Computed values

crystal & space group & case & theory & computed band gap [eV] & measured \\
\hline
InAl₄N₃As₂ & R3m & - & vdW-DF2 & 0.00 & - \\
CdPbF6 & R-3 & - & DFT-LDA & 2.24 & - \\
La6MnZnN2 & I4/mmm & +2.4% biaxial strain in the (110) plane, other dimensions held & DFT (PBEsol) & 0.00 & - \\
Ca₂BiNbO₆ & C2/m & - & DFT (PBEsol) & 1.85 & - \\
gallium(II) sulfide (GaS) & R3m & (0001) in-plane biaxial strain of +1.5% & DFT-LDA & 1.15 & GaS (3-layer polytype, R3m): band gap 2.53 eV (nanostructure, optical) \\
LaRuRh2B & P4/mmm & - & HSE06 hybrid DFT & 0.00 & - \\
Mg₅ZnO₆ & P3̄m1 & 5 GPa & GLLB-SC & 6.37 & - \\
rocksalt radium selenide & Fm3̄m & - & PBEsol+SOC & 1.82 & - \\
B₂NSb & R3m & - & rSCAN & 0.00 & - \\
RbIn₂TlSe₄ & P6̄m2 & (101̄0) in-plane biaxial strain of -1% & SCAN+rVV10 & 0.92 & - \\
SmIrPt & Imma & - & DFT (PBEsol) & 0.00 & - \\
Cs₂AuBr & R3̄m & fixed Cs₂AuCl cell & LDA+SOC & 2.69 & - \\